According to mBEEF, B2CSe in No. 122 has a m_e* of 0.34 m₀. At the DFT-LDA level, C3H9In in No. 86 (at 1.5 gigapascals) shows a V/N of 8.2 A^3/atom. In the lab, C3H9In (P42/n) at ambient pressure shows a volume of 10.27 Å³/atom (100 K, diffraction).